According to r²SCAN, lithium bismuth fluoride (LiBiF₆) in #148 has a bulk elastic modulus of 20 GPa.

According to PBEsol+DMFT at 600 K with U = 8.5 eV, paramagnetic, alpha-Sr₂CrO₄ in #139 (u: 8.5, double counting: following, kelvin: 600) has a DMFT spectral gap in the paramagnetic state of 0.0 eV, a largest PM-state long-lived site magnetic moment along one axis calculated with DMFT of 1.9 μ_B and a maximum DMFT instantaneous local moment √⟨m_z²⟩ of 2.31 μ_B. In experiments on Sr2CrO4 (I4/mmm), the band gap is 0.3 eV (film, in-plane optical conductivity).